DFT results

[PBE+D3] Bi3SbSeTe5 [Cm, No. 8], (100) in-plane biaxial strain of +1%: volume = 33.8 Å^3/atom
[rev-vdW-DF2] HgBr [I4/mmm], -0.8% uniaxial strain along [100]: volume = 30.6 Å^3/atom [lab value: unstrained HgBr (I4/mmm): volume = 30.00 Å³/atom (diffraction)]
[PET-OMAD-S (machine-learned potential)] WS3 [P6/mmm]: volume = 27.0 Å^3/atom
[r2SCAN+rVV10] AgAl3Ni [P3m1, No. 156], (0001) in-plane biaxial strain of +3.6%: volume = 16.3 Å^3/atom
[MACE-MPA-0 (machine-learned potential)] KLiMoO4 [Cm, No. 8]: volume = 18.3 Å^3/atom
[r²SCAN] AlAs5In6P2 [Cm, No. 8]: volume = 26.8 Å^3/atom
[GGA-PBE] GeO8Si2Sn [Cmm2, No. 35]: volume = 9.6 Å^3/atom
[revPBE] FeRuSe2Te2 [P2/m, No. 10] (remark: doubtful): volume = 20.5 Å^3/atom
[PET-OMat-S (machine-learned potential)] CoFe3Ni2 [C2/m, No. 12]: volume = 11.2 Å^3/atom
[r²SCAN] BaNb2O6Pb [P4/mmm, No. 123]: volume = 13.6 Å^3/atom
[GGA-PBE] cubic Laves phase LaAl2 [Fd-3m]: volume = 22.8 Å^3/atom
[PET-OMAD-S (machine-learned potential)] LaO6RbSrTe [F-43m, No. 216], (111) in-plane biaxial strain of +1.6% (remark: doubtful: the cells may differ in a second way, such as a distortion that only some of them made, so their differences needn't come from the stated change): volume = 16.3 Å^3/atom